DFT results

rhombohedral Na2SrPbCl6 (space group R3), in the Na2SrPbBr6 lattice / r2SCAN (remark: without LO-TO splitting) / top zone-centre optical mode 199 cm-1
YLuTaAsO8 (space group I-4m2) / r2SCAN / cell volume per atom 13.6 Å³/atom
CdV2Te4 (space group C2/m) / PBEsol / cell volume per atom 25.1 Å³/atom
TiZr4 (space group I4/m) / PET-OMat-S (machine-learned potential) (remark: without LO-TO splitting) / top zone-centre optical mode 172 cm-1
orthorhombic Mg2CdSc6Zn3 (space group Cmmm) / rVV10 / density of electronic states g(E) within roughly 0.4 eV on either side of the Fermi level 0.960 states/eV per atom
trigonal In3NPAs (space group P3m1), at a pressure of 1 GPa / SevenNet-0 (machine-learned potential) / cell volume per atom 23.3 Å³/atom
InGaPSb (space group P3m1), +2.25% shear strain between [0001] and [1-100] / r2SCAN / E(ε) − E(0) 1.126 meV/atom / shear stress 0.588 GPa
trigonal Nb6CN5 (space group P-3m1) / PBEsol / cell volume per atom 10.6 Å³/atom
trigonal VTe2 (space group P-3m1) / r²SCAN+D3(BJ) (remark: doubtful: the cells may be in different spin or electronic states, so their differences needn't come from the stated change) / density of electronic states g(E) within roughly 0.2 eV on either side of the Fermi level 0.727 states/eV per atom / Fermi velocity averaged over the Fermi surface 2.459 10⁵ m/s / DOS spin polarization near EF 73.56 % / largest atomic spin magnetic moment 1.635 Bohr magnetons
CuO (space group P42/mmc), +1.2% uniaxial strain along [001] / PET-MAD-S 1.6 (machine-learned potential) / E(ε) − E(0) 1.272 meV/atom / uniaxial stress σ (positive in tension) 3.252 GPa
rhombohedral Cd4HgTe5 (space group R3m) / PET-MAD-S 1.6+D3(BJ) (machine-learned potential) / Hill shear modulus 10.60 GPa / Hill Young's modulus EH 29.23 GPa / elastic stiffness coefficient c11 58.78 GPa / elastic stiffness coefficient c12 32.80 GPa / elastic stiffness coefficient c13 28.96 GPa / elastic stiffness coefficient c33 63.01 GPa
Ta3Nb4 (space group I4/mmm), -1.6% biaxial strain in the (001) plane / PET-OMAD-S (machine-learned potential) / E(ε) − E(0) 3.624 meV/atom / direction-averaged in-plane stress σip (positive for tension) -2.264 GPa
perovskite MgGeO3 / optB88-vdW / calculated bandgap energy 3.18 eV; vs observed: MgGeO3 (Pbca): optical gap = 5.68 eV (polycrystal, 295 K, diffuse reflectance)
orthorhombic IrPt2Cu (space group Pmmm) / HSE06 / density of electronic states g(E) within roughly 0.2 eV on either side of the Fermi level 0.720 states/eV per atom / Fermi velocity averaged over the Fermi surface 3.701 10⁵ m/s
HfMoSe2Te2 (space group P-6m2), on the lattice of TiMoSe2Te2 / rev-vdW-DF2 / calculated bandgap energy 0.00 eV
rhombohedral LiSc2NbO6 (space group R3), under biaxial strain of +3% in the (0001) plane / r2SCAN / cell volume per atom 12.0 Å³/atom
half-Heusler TiPtGe, under biaxial strain of +3% in the (110) plane / DSH+SOC / calculated bandgap energy 1.07 eV
Mg2Si2P3As (space group C2) / PBEsol0 / calculated bandgap energy 2.50 eV
Mg8SeSTe6 (space group Pm) / PBEsol+D3(BJ) / formation energy from the elements -0.89 eV/atom
orthorhombic ScSbO4 (space group Cmmm) / PBEsol / static εr 14.5
monoclinic Cd4Zn2SeS3Te2 (space group C2), under biaxial strain of -4.5% in the (001) plane / Stillinger-Weber (force field) / minimum optical phonon frequency ω_min at the Γ point (imaginary modes negative) 77.42 cm-1
rhombohedral Hf2NiAl3 (space group R-3m) / HSE06 / formation energy from the elements -0.56 eV/atom
nine-layer rhombohedral BaRuO3 / PBEsol / minimum optical phonon frequency ω_min at the Γ point (imaginary modes negative) 53.34 cm-1
orthorhombic Ca2Mg2Se3S (space group Amm2) / SevenNet-0+D3(BJ) (machine-learned potential) / highest zone-center phonon frequency of the computed cell 343.5 cm-1
Ni2CuIn (space group Pmmm) / HSE06 (remark: doubtful: it includes the strain energy of another functional's geometry) / formation energy from the elements -0.03 eV/atom
tetragonal ScNbGe (space group P4/nmm) / HSE06 / cell volume per atom 18.9 Å³/atom
monoclinic SO3 (space group P21/c) / PET-OMAD-S+D3(BJ) (machine-learned potential) (remark: without LO-TO splitting) / top zone-centre optical mode 1485 cm-1
ZrIn2Zn (space group I4/mmm) / PET-OMat-S (machine-learned potential) / elastic stiffness coefficient c44 42.30 GPa / Poisson's ratio (Voigt–Reuss–Hill average) 0.302 / longitudinal wave velocity of the polycrystalline aggregate 3.887 km s⁻¹ / polycrystalline transverse sound velocity 2.070 km s⁻¹ / Debye temperature derived from elastic moduli 249.0 K
monoclinic BeCdSn2SbAs3 (space group Cm), under biaxial strain of -2.4% in the (001) plane / PBEsol / minimum optical phonon frequency ω_min at the Γ point (imaginary modes negative) 47.48 cm-1
tetragonal HfZr4Cu (space group P4/mmm) / SevenNet-0 (machine-learned potential) / cell volume per atom 21.3 Å³/atom
rhombohedral Sc2SbTe (space group R-3m) / LDA / formation energy from the elements -1.20 eV/atom
tetragonal Ge3Si2C (space group I-4m2) / r2SCAN / a-axis lattice constant 3.697 Å / c-axis lattice parameter 15.81 Å / crystallographic density Dx 4.396 g/cm3 / mean distance to the closest neighbouring atom 2.239 Å / minimum distance from C to its nearest neighbors 2.138 Å / first-shell C bond distance (max.) 2.138 Å